Computed values

ZrCoIrSn [#216] by DFT-r2SCAN → atomic volume 16.7 Å3/atom
Rb2Ti2Se5 [#15] by r2SCAN+rVV10 → atomic volume 28.4 Å3/atom
Mg4NiPd2 [#166] by DFT-r2SCAN → atomic volume 17.1 Å3/atom
YRh2Au [#123] by DFT-r2SCAN → atomic volume 17.1 Å3/atom
MgV2Pt9 [#123] by DFT-r2SCAN → atomic volume 14.9 Å3/atom
Ca2Cu3O5 [#71] by r2SCAN+U → atomic volume 11.3 Å3/atom
Ba8Au5F [I-4] by DFT-r2SCAN → atomic volume 42.1 Å3/atom
Ba6Si5N2 [#59] by DFT-r2SCAN → atomic volume 28.6 Å3/atom
Ca3Hg [Pnma] by DFT-r2SCAN → atomic volume 35.1 Å3/atom
Y5Sn3 [I4/mcm] by DFT-r2SCAN → atomic volume 28.3 Å3/atom; vs experiment: Y5Sn3 (P63/mcm): volume 28.03 Å³/atom (diffraction)
Sr8Y [#139] by DFT-r2SCAN → atomic volume 52.9 Å3/atom
C30H24F6N8O8S2Zn [#2] by r2SCAN+rVV10 → atomic volume 10.2 Å3/atom
HoCu3Fe4O12 [Im-3] by r2SCAN+U → atomic volume 10.0 Å3/atom; vs experiment: volume 9.78 Å³/atom (300 K, diffraction)
ordered NiSb1.5As0.5 [#6] by DFT-r2SCAN → atomic volume 19.9 Å3/atom
Nb4AuC2 [#63] by DFT-r2SCAN → atomic volume 14.5 Å3/atom
CsU2O4F5 [#63] by DFT-r2SCAN → atomic volume 19.1 Å3/atom; vs experiment: volume 18.56 Å³/atom (293 K, diffraction)
Y3PdSn3 [#12] by DFT-r2SCAN → atomic volume 25.3 Å3/atom
BaFeNpO5 [#15] by r2SCAN+U → atomic volume 16.1 Å3/atom
Tl2AgMnBr6 [#12] by r2SCAN+U+rVV10 → atomic volume 28.9 Å3/atom
TaNb4V [#164] by DFT-r2SCAN → atomic volume 17.5 Å3/atom
Cs2RbScBi2 [Ibam] by r2SCAN+rVV10 → atomic volume 46.0 Å3/atom
CsHgNpS3 [#63] by r2SCAN+rVV10 → atomic volume 29.2 Å3/atom
LaRhN3 [Cmmm] by DFT-r2SCAN → atomic volume 14.0 Å3/atom
Y2Pt4In3Ge [#115] by DFT-r2SCAN → atomic volume 20.7 Å3/atom